Calculated properties

| formula | space group | system | theory | remark | result | observed |
|---|---|---|---|---|---|---|
| Al2Re | P-3m1 | - | PBEsol | without LO-TO splitting | highest-frequency Γ mode without LO–TO splitting 388 1/cm | - |
| CoMn2O3 | Immm | under biaxial strain of -2.4% in the (001) plane, other dimensions fixed | PBEsol | - | near-Fermi-level density of states (DOS, window half-width ≈ 0.2 eV) 0.517 states/eV per atom; electron spin polarization in an energy window around EF 3.19 %; maximum local spin moment 3.913 Bohr magnetons; E_strain 13.71 meV atom⁻¹; ⟨σ∥⟩ (tension positive) -9.347 GPa | - |
| Cu2O3Sr | Cmmm | - | PBE | - | near-Fermi-level density of states (DOS, window half-width ≈ 0.2 eV) 0.318 states/eV per atom | - |
| stannite Cu2CdSnSe4 | I-42m | at 4 GPa | PBEsol | - | average volume per atom 22.8 Å3/atom | Cu2CdSnSe4 (I-42m) at ambient pressure: volume 24.26 Å³/atom (diffraction) |
| CNTa2 | Imm2 | Imm2 ordering, 62% unlike pairs | PBE | - | near-Fermi-level density of states (DOS, window half-width ≈ 0.4 eV) 0.501 states/eV per atom | - |
| AsCd3P | Cmme | - | MACE-MPA-0 (machine-learned potential) | - | bulk modulus B 49 GPa | - |
| rhombohedral Sb | R-3m | +1% uniaxial strain parallel to [11-20] | PBE | - | ⟨ε⊥⟩ -0.337 % | - |
| hcp Ti | - | - | PBE+rVV10L | - | average volume per atom 17.2 Å3/atom | volume 17.66 Å³/atom (diffraction) |
| Ge3N8Si3 | R3 | -1.5% uniaxial strain parallel to [0001] | HSE06@PBE | - | calculated minimum direct band gap 4.708 eV | - |
| Al5CuRu4 | P-6m2 | - | MACE-MPA-0 (machine-learned potential) | - | ΔEf -0.41 eV/atom | - |
| AsB2GaN2 | Cm | +1.2% equibiaxial strain in (001) | LDA | - | longest N bond length in the first coordination shell 1.783 Å; out-of-plane strain ε⊥ for the (001) orientation -0.757 % | - |
| AgCuSn | I4/mmm | +2% uniaxial strain parallel to [110] | PET-MAD-S 1.6 (machine-learned potential) | - | E_strain 1.124 meV atom⁻¹; uniaxial normal stress (compression negative) 0.999 GPa | - |
| PbSSnTe | P4/mmm | - | r²SCAN | - | cell length a 4.371 Å; lattice parameter c 6.248 Å; mass density 6.754 g/cm³; mean nearest-neighbour distance 3.091 Å | - |
| Cu2GaInO4 | P-3m1 | - | r²SCAN | - | average electron effective mass 0.48 m0 | - |
| rutile GeO2 | P42/mnm | +2.4% biaxial strain in the (001) plane, other dimensions held | r²SCAN | - | calculated minimum direct band gap 1.755 eV | unstrained GeO2 (rutile, P42/mnm): band gap 4.68 eV |
| 2H-Se2W | P63/mmc | +1.5% equibiaxial strain in (0001) | PBE+D3(BJ) | - | out-of-plane strain ε⊥ for the (0001) orientation -0.561 % | - |
| hcp Ag | P63/mmc | -1.2% equibiaxial strain in (0001) | PBE+D3(BJ) | - | near-Fermi-level density of states (DOS, window half-width ≈ 0.2 eV) 0.284 states/eV per atom; mean magnitude of the group velocity on the Fermi surface 13.33 10⁵ m/s; ⟨σ∥⟩ (tension positive) -2.637 GPa | - |
| Mo3S3Se5W | P3m1 | +3% equibiaxial strain in (0001) | PET-MAD-S 1.6+D3(BJ) (machine-learned potential) | - | average volume per atom 20.5 Å3/atom | - |
| SnSiGe2 | R3m | - | PBE | - | ΔEf 0.09 eV/atom | - |
| AsLaO4 | I41/amd | - | LDA | - | cell length a 7.308 Å; lattice parameter c 6.515 Å; mass density 5.303 g/cm³; mean nearest-neighbour distance 1.820 Å | - |
| Heusler CuRh2Sn | - | +1.2% equibiaxial strain in (001) | MACE-MPA-0 (machine-learned potential) | - | E_strain 1.509 meV atom⁻¹; ⟨σ∥⟩ (tension positive) 1.420 GPa | - |
| Ag2CdSn | P3m1 | - | MACE-MPA-0 (machine-learned potential) | - | C11 63.67 GPa; C12 45.09 GPa; C13 40.31 GPa; C33 59.89 GPa; C44 -3.38 GPa | - |
| GeS3SeSn | P1 | - | PBEsol | - | ΔEf -0.31 eV/atom | - |
| MoReS4 | - | sheet | PBEsol | - | work function 4.52 eV | - |
| AlCa2CoO5 | Ima2 | - | r²SCAN | - | net magnetic moment μ 0.00 μB per atom | - |
| F4KNaNi | I4mm | -1% uniaxial strain parallel to [110] | PBEsol | - | maximum local spin moment 1.706 Bohr magnetons; E_strain 0.357 meV atom⁻¹; uniaxial normal stress (compression negative) -0.580 GPa | - |
| FePtNi6 | P4/mmm | -3% biaxial strain in the (001) plane | PBEsol | - | cell length a 3.444 Å; lattice parameter c 7.306 Å; mass density 11.55 g/cm³; mean nearest-neighbour distance 2.436 Å; shortest bond length from Ni to its first coordination sphere 2.436 Å; longest Ni bond length in the first coordination shell 2.567 Å | - |
| ThCr2Si2-type LaCo2P2 | I4/mmm | - | PBE | doubtful: it includes the strain energy of another functional's geometry | ΔEf -0.94 eV/atom | - |
| AlAs6Ga5 | Cm | - | PET-OMAD-S (machine-learned potential) | without LO-TO splitting | highest-frequency Γ mode without LO–TO splitting 358 1/cm | - |
| CaO6SrZr2 | P4/mmm | cell parameters taken from SrCaTi2O6 | PBEsol+U | - | calculated band-gap energy 3.36 eV | - |
| Al4As3Sb | P-43m | +1.5% equibiaxial strain in (001) | PBEsol | - | calculated band-gap energy 0.62 eV | - |
| BaO6PbZr2 | Pm | - | LDA | - | average volume per atom 14.3 Å3/atom | - |